Within r2SCAN+rVV10, ThO2 (Fm-3m) is found to have a G$_{iso}$ of 96.0 GPa, a polycrystalline Young's modulus E of 249 GPa, a Poisson coefficient ν in the isotropic approximation of 0.297, an elastic constant C$_{11}$ of 376 GPa, an elastic constant C$_{12}$ of 119 GPa and an elastic constant C$_{13}$ of 119 GPa. Experimentally, it has a shear modulus of 97.2 GPa (single crystal, 298 K), a Young's modulus of 235 GPa (ceramic), a Poisson's ratio of 0.28 (fluorite, 298 K), a C11 of 377 GPa (fluorite, single crystal, 300 K, inelastic neutron scattering) and a C12 of 106 GPa (cubic, single crystal, 298 K).
ThRh$_{3}$ (Pm-3m, no. 221) was studied in OFR2, where its magnetic moment per atom equals 0.00 Bohr magnetons per atom.
Within PBE0, Cs$_{2}$MgSn$_{3}$Se$_{8}$ (P2$_{1}$2$_{1}$2$_{1}$, no. 19) is found to have a theoretical smallest direct band-gap energy E$_{g}$,dir of 3.16 eV. When it is measured, the band gap is 1.92 eV (orthorhombic).
Within LAK, hexagonal YAlO$_{3}$ is found to have a cell volume per atom of 12.0 A^3/atom. Measurements on YAlO3 (P63/mmc) find a volume of 12.34 Å³/atom (diffraction).
kagome Fe$_{3}$Sn$_{2}$ was studied in GGA-PBEsol, where its lattice parameter a equals 5.246 Å and its lattice constant c equals 19.439 Å. Experiment gives it a = 5.34, c = 19.8 Å.
orthorhombic LaGaO3 (Pnma) (on the r2SCAN structure) was studied in G0W0@r2SCAN, where its theoretical E$_{gap}$ equals 5.84 eV. When LaGaO3 (Pnma) is measured, the band gap is 4.4 eV.
LiI (Fm-3m, no. 225) was studied in DFT-LDA, where its ε$_{inf}$ equals 4.48. As measured, it has an electronic permittivity of 3.8.
Li2ZnGe (F-43m) was studied in B3LYP, where its lattice parameter a equals 6.192 Å. As measured, it has a = 6.114 Å (diffraction).